DFT results

| Formula | Symmetry | System | Functional | Remark | E_f [eV/atom] | expt. |
|---|---|---|---|---|---|---|
| OsNi2Si | Fm-3m | - | AM05 | doubtful: it includes the strain energy of another functional's geometry | 0.04 | - |
| In1 Te1 | P63/mmc, hexagonal | - | MS2 | doubtful: it includes the strain energy of another functional's geometry | -0.26 | In1 Te1 (I4/mcm): formation enthalpy -71.2 kJ/mol (298.15 K, direct synthesis in a calorimetric bomb) |
| Al2 Ca1 Hf1 O6 | P4/mmm, tetragonal | - | GGA-PBE | - | -2.89 | - |
| ordered Sn0.25Ge0.5Si0.25O2 | Pmm2, orthorhombic | - | MACE-MPA-0 (machine-learned potential) | - | -1.97 | - |
| CdI2-type HfSe2 | - | - | GGA-PBEsol | doubtful: it includes the strain energy of another functional's geometry | -1.38 | - |
| C2 Ge1 Ta1 | P3m1, trigonal | 25% unlike-species pairs, P3m1 ordering | r²SCAN | - | 0.17 | - |
| F4 O2 V3 | Pmn21, orthorhombic | - | RPBE | doubtful: it includes the strain energy of another functional's geometry | -2.59 | - |
| C3 Ta2 Zr1 | P-3m1, trigonal | - | GGA-PBE | doubtful: it includes the strain energy of another functional's geometry | -0.76 | - |